## Y2Sc3N5 (yttrium scandium nitride) [Immm]
DFT-PBEsol results
E_form: -1.95 eV/atom

## HfNbCN [P3m1]
revTPSS results
D(E) averaged from about 0.4 eV below to about 0.4 eV above EF: 0.199 states/eV per atom

## ordered Sb2Se0.5Te2.5 [C2/m]
GLLB-SC results
calculated Eg: 0.18 eV

## NbCoTe2 (niobium cobalt telluride), Ni_Co in a sheet, 1 out of 8
DFT-PBEsol results
calculated gap between the highest occupied and lowest unoccupied levels: 0.000 eV

## cubic perovskite SrTiO3, neutral V_Ti, supercell size: 35 atoms
AM05 results
remark: doubtful
net spin magnetic moment per cell: 4 μB

## WC-type NbN, Hf_Nb, 1 out of 18
DFT-PBE results
cell parameter a: 2.968 Å
unit cell dimension c: 2.884 Å
mean dopant–neighbour distance over the 6 closest atoms: 2.264 Å
relative change in volume per atom: 0.475 %

## La2PtAu intermetallic [Amm2]
optB88-vdW results
average volume per atom: 26.5 Å^3/atom

## (0001) 4H-Ge surface, 13.4 Å layer with hydrogen surface passivation
MS2 results
ionization potential (IP): 4.60 eV

## Cd4SSe2Te [P3m1], Hg_Cd (next to 1 S and 3 Se), 1 out of 16
DFT-HSE06 results
calculated largest gap near EF: 0.840 eV
calculated gap between the highest occupied and lowest unoccupied levels: 0.840 eV

## low quartz (SiO2), (0001) surface, slab thickness = 9.1 Å
DFT-r2SCAN results
E_vac − E_CBM: 4.39 eV
experimental value: SiO2 (amorphous): electron affinity = 0.9 eV (298 K)

## ordered Mg0.5Zn0.5O [P4/mmm]
DFT-PBE results
theoretical density: 5.100 g/cc
avg. NN distance rNN: 2.144 Å
mean separation ⟨d⟩ between magnesium and its 6 closest neighbors: 2.148 Å
mean separation ⟨d⟩ between zinc and its 6 closest neighbors: 2.148 Å

## LiPdGa2 [Fm-3m], neutral Pd vacancy, 32-atom cell, from the pure elements
SCAN results
remark: doubtful: it includes the strain energy of another functional's geometry
formation energy: 2.58 eV

## Sn2GeSe6 [C2/m], ultrathin sheet, number of layers: 1
HSE06+D3(BJ) results
calculated minimum direct energy gap: 0.998 eV

## TiGe2O6 [C2]
PBE+U results
ΔE_mix vs. P3121 GeO2 and P3121 TiO2: -8.355 meV/atom

## Sc3TiN4 [Pm-3m], In substituting for Ti, 1 in 4
DFT-PBE results
cell parameter a: 4.467 Å
mean dopant–neighbour distance over the 6 closest atoms: 2.341 Å
relative change in volume per atom: 2.117 %

## (100) Ga3Al2P2As3 surface [Imm2], slab thickness = 6.0 Å
HSE06@PBE results
E_vac − E_CBM: 4.72 eV

## zinc-blende CdS [F-43m], N_S, 1 out of 16
PET-OMAD-S (machine-learned potential) results
ΔE_sub: 3.30 eV

## ordered Al0.5In0.5 [R-3m], Zn_In, 1 out of 16
DFT-PBE results
cell parameter a: 3.180 Å
mean dopant–neighbour distance over the 12 closest atoms: 3.038 Å

## Ti2CN [Pmm2], neutral N_i, 32-atom cell, chemical potentials of the pure elements
DFT (LDA) results
remark: doubtful: it includes the strain energy of another functional's geometry
formation energy: -1.71 eV

## Sn3SiGe2C2 [P3m1]
DFT-PBEsol results
remark: doubtful: the cell and its end members may not have kept one structure
ΔE_mix vs. P3m1 Sn3SiGe4 and P3m1 Sn3SiC4: 52.71 meV/atom

## SnGeSi2O8 [P1]
PW91 results
remark: doubtful
hole eff. mass (directional harmonic avg.): 2.091 m₀

## SnGeSe4 [I-4], neutral Ge vacancy, under +0.8% of biaxial strain in the (001) plane, 30-atom cell, from the pure elements
PBE+D3 results
formation energy: 2.08 eV

## NiS [P-3m1], neutral S vacancy, 36-atom cell, Ni-rich
DFT (LDA) results
remark: doubtful: it includes the strain energy of another functional's geometry
formation energy: 0.63 eV

## monoclinic ZrO2 [P21/c], (100) surface, 10.1 Å film
PBE0@PBE results
calculated minimum direct energy gap: 6.131 eV
experimental value: bulk ZrO2 (monoclinic, P21/c): smallest direct gap = 5.3 eV (electron energy loss spectroscopy)